Computed values

crystal	space group	functional	Debye temperature from elastic constants [K]	lab value
Ca4AsS2Cl	I4/mmm	DFT-PBEsol	394.4	-
Zn3AsCl3	Pm, #6	DFT-PBEsol	212.2	-
YCsSe2	P-3m1, #164	DFT-PBEsol	215.4	-
La2S3	C2/m, #12	DFT-r2SCAN	251.9	La2S3 (I-43d): Debye temperature = 320 K (calorimetric, adiabatic calorimetry)